Cs2CuF6 (Fm-3m): theory against experiment

### Lattice constant a
| source | value | notes |
|---|---|---|
| DFT (PBE) | 9.12 Å | calculated |
| DFT (PBEsol) | 8.85 Å | calculated |
| lab | 8.873 Å | diffraction |
| lab | 8.876 Å | K2PtCl6 type |

### Volume
| source | value | notes |
|---|---|---|
| MACE-MPA-0 (machine-learned potential) | 23.1 Å³/atom | calculated |
| DFT (PBE) | 21.07 Å³/atom | calculated |
| PW91 | 20.13 Å³/atom | calculated |
| vdW-DF-cx | 18.22 Å³/atom | calculated |
| PET-OMat-S (machine-learned potential) | 20.88 Å³/atom | calculated |
| DFT (PBEsol) | 19.26 Å³/atom | calculated |
| lab | 19.41 Å³/atom | diffraction |